{"compound": "PtTe2", "space_group": "P-3m1, trigonal", "system": "(10-10) in-plane biaxial strain of +2%", "method": "DFT-LDA", "average volume per atom [Å3/atom]": 24.2, "lab value": "unstrained PtTe2 (P-3m1): volume 24.43 Å³/atom (diffraction)"}
{"compound": "tetrataenite (NiFe)", "system": "uniaxial [100] strain of +0.5%", "method": "DFT (PBEsol)", "calculated band gap [eV]": 0.00}
{"compound": "ZrSe2", "space_group": "P-3m1, trigonal", "method": "PBE+rVV10L", "remark": "without LO-TO splitting", "maximum zone-center phonon frequency (no LO-TO splitting) [cm-1]": 243}
{"compound": "Ti2Nb3N5", "space_group": "R-3m, rhombohedral", "system": "(11-20) in-plane biaxial strain of +1%", "method": "DFT (PBE)", "cell length a [Å]": 3.079, "length of lattice vector c [Å]": 38.50, "crystallographic density Dx [g/cm3]": 7.069, "mean nearest-neighbor separation [Å]": 2.160, "distance from nitrogen to the closest atom in its first coordination shell [Å]": 2.117, "maximum first-shell N–neighbour separation r_max [Å]": 2.236}
{"compound": "Na2ScTe2F", "space_group": "Cmmm", "method": "DFT (r2SCAN)", "remark": "doubtful: it includes the strain energy of another functional's geometry", "heat of formation [eV per atom]": -1.74}
{"compound": "K2NaNb3O9", "space_group": "P3m1", "method": "DFT (PBE)", "cell length a [Å]": 5.696, "length of lattice vector c [Å]": 7.018, "crystallographic density Dx [g/cm3]": 4.413, "mean nearest-neighbor separation [Å]": 2.055}
{"compound": "HfMoC", "space_group": "P31m, trigonal", "method": "PET-MAD-S 1.6 (machine-learned potential)", "heat of formation [eV per atom]": -0.55}
{"compound": "ZrSnSSe3", "space_group": "P3m1, trigonal", "method": "rev-vdW-DF2", "average volume per atom [Å3/atom]": 25.1}
{"compound": "In3Ga3NAs5", "space_group": "Pm, monoclinic", "system": "uniaxial [001] strain of -0.8%", "method": "DFT (PBEsol)", "maximum first-shell N–neighbour separation r_max [Å]": 2.301, "average strain perpendicular to the loading direction [%]": 0.180}
{"compound": "TaSbO5", "space_group": "P2/m, monoclinic", "system": "(001) in-plane biaxial strain of -1.2%", "method": "DFT (PBEsol)", "average volume per atom [Å3/atom]": 12.1}
{"compound": "Mg3HgO4", "space_group": "Cmmm, orthorhombic", "system": "(100) in-plane biaxial strain of -0.75%", "method": "PET-OMAD-S (machine-learned potential)", "E(ε) − E(0) [meV per atom]": 0.918, "direction-averaged in-plane stress σip (positive for tension) [GPa]": -1.885}
{"compound": "WGeSi", "space_group": "Pm", "system": "+1% biaxial strain in the (001) plane", "method": "DFT (PBE)", "average volume per atom [Å3/atom]": 14.8}
{"compound": "wurtzite CuCl", "system": "+2% [1-100] uniaxial strain, lateral dimensions fixed", "method": "PET-OMat-S+D3(BJ) (machine-learned potential)", "remark": "without LO-TO splitting", "maximum zone-center phonon frequency (no LO-TO splitting) [cm-1]": 266, "lab value": "unstrained CuCl (F-43m): highest zone-centre phonon 173 cm⁻¹ (single crystal, 80 K, Raman)"}
{"compound": "GaAg", "space_group": "Pm-3m", "method": "DFT-LDA", "average volume per atom [Å3/atom]": 16.2, "lab value": "volume 15.94 Å³/atom (diffraction)"}
{"compound": "WSTe", "space_group": "R3m, rhombohedral", "method": "GW (G0W0@PBE)", "calculated lowest direct bandgap [eV]": 2.031}
{"compound": "Sr3PBi", "space_group": "P-6m2, hexagonal", "method": "DFT (PBE)", "heat of formation [eV per atom]": -0.77}
{"compound": "AgCoO2", "space_group": "R-3m", "system": "+3% shear strain between [0001] and [11-20]", "method": "DFT (PBEsol)", "mean nearest-neighbor separation [Å]": 1.949, "distance from silver to the closest atom in its first coordination shell [Å]": 2.116, "maximum first-shell Ag–neighbour separation r_max [Å]": 2.116}
{"compound": "Al3B5N8", "space_group": "Imm2", "system": "at 1.5 GPa", "method": "rev-vdW-DF2", "cell length a [Å]": 2.698, "cell parameter along the b axis [Å]": 23.95, "length of lattice vector c [Å]": 4.844, "crystallographic density Dx [g/cm3]": 2.622, "mean nearest-neighbor separation [Å]": 1.521, "distance from nitrogen to the closest atom in its first coordination shell [Å]": 1.371}
{"compound": "KSr2AsI2", "space_group": "P-6m2, hexagonal", "system": "lattice fixed to that of RbSr2AsI2", "method": "DFT (PBEsol)", "mean nearest-neighbor separation [Å]": 3.315, "avg. NN distance at the K site (6 neighbors) [Å]": 3.512}
{"compound": "Ni2AgCu3", "space_group": "Pm, monoclinic", "system": "(001) plane strained biaxially by +2.4%, remaining dimensions unchanged", "method": "EAM (force field)", "E(ε) − E(0) [meV per atom]": 11.59, "direction-averaged in-plane stress σip (positive for tension) [GPa]": 5.682}
{"compound": "GaInO3", "space_group": "R3m, rhombohedral", "method": "DFT (PBEsol)", "conduction-band effective mass [m_e]": 0.12}
{"compound": "PtNi6CuAl8", "space_group": "Pmmm, orthorhombic", "method": "PET-OMat-S (machine-learned potential)", "Hill-averaged shear modulus GH [GPa]": 62.80, "E_VRH [GPa]": 166.0}
{"compound": "LaY2ScO6", "space_group": "R3", "system": "+2% uniaxial strain along [11-20], other dimensions held", "method": "DFT-LDA", "calculated lowest direct bandgap [eV]": 4.219}
{"compound": "Ta2O5", "space_group": "Cmmm, orthorhombic", "method": "DFT (PBEsol)", "remark": "doubtful", "conduction-band effective mass [m_e]": 0.38}